Simulation summary

GGA-PBE run on PdW6Zn [#123], -0.8% axial strain in the [110] direction finished: cell volume per atom = 15.6 Å³/atom
SevenNet-l3i5 (machine-learned potential) run on ordered Hf0.25Zr0.25Ti0.5N [#47], (100) biaxial strain, ε = +1.2% finished: cell volume per atom = 11.1 Å³/atom
HSE06@PBE run on zirconium orthosilicate [#119] finished: theoretical minimum direct band gap = 5.371 eV
GGA-PBE run on AuCu3-type In3Y [#221] finished: density of states within about 0.2 eV of the Fermi energy = 0.444 states/eV per atom, mean Fermi velocity ⟨vF⟩ = 7.120 10⁵ m/s
LDA run on ClF6K2Pb [#225], at 2 gigapascals finished: density of states within about 0.2 eV of the Fermi energy = 0.740 states/eV per atom
PET-OMAD-S (machine-learned potential) run on WC-type tantalum mononitride finished: isotropic shear modulus μ (Hill approximation) = 199.5 GPa, modulus of elasticity (Hill average) = 494.1 GPa, elastic stiffness coefficient c11 = 566.5 GPa, elastic stiffness coefficient c12 = 181.5 GPa, elastic stiffness coefficient c13 = 161.2 GPa, elastic stiffness coefficient c33 = 703.2 GPa; vs lab value: TaN (hexagonal): Young's modulus 590 GPa
HSE06 run on Ge2S5SbSc [#156] finished: theoretical band gap Eg = 1.08 eV
GGA-PBEsol run on IrO8Ru3 [#12], (001) biaxial strain, ε = +0.75% finished: density of states within about 0.4 eV of the Fermi energy = 0.542 states/eV per atom, energy relative to the unstrained structure = 1.150 meV atom⁻¹, average in-plane stress (σxx + σyy)/2 (tensile > 0) = 2.422 GPa
GGA-PBEsol run on MnAl3 [Pm-3m] finished: elastic stiffness coefficient c12 = 80.61 GPa, elastic stiffness coefficient c44 = 84.69 GPa, largest single-site spin moment (m_max) = 1.994 Bohr magnetons, Poisson's ratio (Voigt–Reuss–Hill average) = 0.246, polycrystalline longitudinal sound velocity = 7.293 km/s, S-wave velocity of the polycrystalline material = 4.230 km/s
PW91 run on B1 barium sulphide, +1% axial strain in the [110] direction finished: theoretical band gap Eg = 2.13 eV; vs lab value: unstrained BaS (rock salt, Fm-3m): band gap 3.8 eV (indirect)
MACE-MPA-0+D3(BJ) (machine-learned potential) run on BrINbO, isolated sheet, biaxially strained in plane by -1.5% (remark: doubtful) finished: energy relative to the unstrained structure = 5.713 meV atom⁻¹, mean in-plane 2D stress (positive = tensile) = -1.998 N/m
PET-OMat-S (machine-learned potential) run on iron metagermanate [#15], +3% (001) biaxial strain, out-of-plane dimension fixed (remark: doubtful: it relaxed to a cell whose proportions differ from the given one's by over 8%) finished: energy relative to the unstrained structure = 13.31 meV atom⁻¹, average in-plane stress (σxx + σyy)/2 (tensile > 0) = 5.337 GPa
GGA-PBEsol run on CsI [Fm-3m], +3% biaxial strain in the (111) plane, other dimensions held (remark: without LO-TO splitting) finished: highest Γ-point phonon frequency = 53 cm^-1; vs lab value: unstrained CsI (Pm-3m): highest zone-centre phonon 63.71 cm⁻¹ (measured phonon dispersion)
GGA-PBE run on TaNbN2 [P-6m2], +3% uniaxial strain along [11-20] finished: density of states within about 0.2 eV of the Fermi energy = 0.075 states/eV per atom, energy relative to the unstrained structure = 14.73 meV atom⁻¹, uniaxial tensile stress (negative in compression) = 14.29 GPa
vdW-DF run on Zn3Ge3P4Cl4 [Imm2] finished: hole eff. mass (directional harmonic avg.) = 0.537 m0
rev-vdW-DF2 run on ordered GeS0.25Se0.5Te0.25 [#6] finished: cell volume per atom = 24.3 Å³/atom
MACE-MPA-0 (machine-learned potential) run on cadmium metastannate [#155], (0001) biaxial strain, ε = -1.5% finished: cell volume per atom = 13.2 Å³/atom
LDA run on ordered Sc0.2Ga0.4Al0.4N [#160], at 2.5 gigapascals finished: conduction-band effective mass = 1.46 m0
GFN1-xTB (tight binding) run on ordered Ga1.5Al0.5O3 [#146], +3.6% [11-20] uniaxial strain, lateral dimensions fixed finished: energy relative to the unstrained structure = 8.508 meV atom⁻¹, uniaxial tensile stress (negative in compression) = 6.816 GPa
Stillinger-Weber (force field) run on Cd4S3Se3Zn2 [#156] (remark: without LO-TO splitting) finished: highest Γ-point phonon frequency = 423 cm^-1
WC run on Nb2O5 [Pbam], -0.5% uniaxial strain along [010] (remark: doubtful) finished: conduction-band effective mass = 0.97 m0; vs lab value: Nb2O5 (α): electron mass 4 m_e (oxygen-deficient, n-type, Seebeck effect)
GGA-PBEsol run on ordered Ge0.25Si0.75O2 [#71], at 6 gigapascals finished: theoretical minimum direct band gap = 4.070 eV
GGA-PBEsol run on zinc-blende indium(III) arsenide, (001) biaxial strain, ε = -0.8% (remark: without LO-TO splitting) finished: highest Γ-point phonon frequency = 218 cm^-1; vs lab value: unstrained InAs (zinc blende, F-43m): highest zone-centre phonon 218.7 cm⁻¹ (300 K, micro-Raman backscattering)
PBE+D3(BJ) run on AsGaSe2Te [#160], using the SbGaSe2Te cell parameters finished: mean distance to the closest neighbouring atom = 2.727 Å, average nearest-neighbor distance at the 6-coordinate As site = 2.769 Å